Calculated properties

| compound | symmetry | case | measured | functional | remark | top optical phonon [cm-1] |
|---|---|---|---|---|---|---|
| O₄SnZr | Cmmm, No. 65 | (010)-plane biaxial strain: -3%, cell clamped out of plane | - | rigid-ion Morse (force field) | without LO-TO splitting | 992 |
| L12 PdCu3 | Pm-3m | - | - | PBE | without LO-TO splitting | 230 |
| cubic indium phosphide | F4̄3m, No. 216 | - | highest zone-centre phonon 304 cm⁻¹ (at room temperature, by Raman scattering, on a single crystal) | rVV10 | without LO-TO splitting | 287 |
| Mg₂O₃Zn | P3̄m1, No. 164 | uniaxially strained by +3% along [0001] | - | PBE | without LO-TO splitting | 589 |
| Hf₃N₈Si₃ | P6̄, No. 174 | keeping the Ge₃Si₃N₈ lattice | - | PET-OMat-S+D3(BJ) (machine-learned potential) | without LO-TO splitting | 1047 |
| molybdomenite (lead selenite) | - | biaxially strained by -0.8% in the (001) plane | - | rVV10 | without LO-TO splitting | 727 |
| SrCeO₃ (strontium cerate) | P3m1, No. 156 | biaxially strained by -1% in the (0001) plane | - | PBE | without LO-TO splitting | 499 |
| RbSbF₆ (rubidium hexafluoroantimonate) | R3̄, No. 148 | - | - | SevenNet-l3i5 (machine-learned potential) | without LO-TO splitting | 611 |
| N₂ScY | C2, No. 5 | - | - | PBE | without LO-TO splitting | 594 |
| CsCl-type CoFe | - | - | - | r2SCAN | without LO-TO splitting | 276 |
| Rh₂Si₂Y | I4/mmm, No. 139 | - | - | PBEsol | without LO-TO splitting | 458 |
| CuPt-ordered GaAlAs2 | R3m | +3.6% uniaxial strain along [0001], other dimensions held | - | GFN1-xTB (tight binding) | without LO-TO splitting | 305 |
| Hf₂SSe₃ | P3m1, No. 156 | biaxially strained by -1% in the (0001) plane | - | PBE+D3(BJ) | without LO-TO splitting | 309 |
| potassium magnesium fluoride fluoroperovskite | - | (001)-plane biaxial strain: +3.6%, cell clamped out of plane | KMgF3 (Pm-3m): highest zone-centre phonon 457 cm⁻¹ (at room temperature, by far-infrared reflectivity, on a single crystal) | PBE | without LO-TO splitting | 423 |
| Ge₃Si₂Sn | P3m1, No. 156 | uniaxially strained by +0.5% along [0001] | - | GFN1-xTB (tight binding) | without LO-TO splitting | 344 |
| HfO₆Sr₂Zr | P4/mmm, No. 123 | keeping the Ba₂HfZrO₆ lattice | - | PBEsol | without LO-TO splitting | 747 |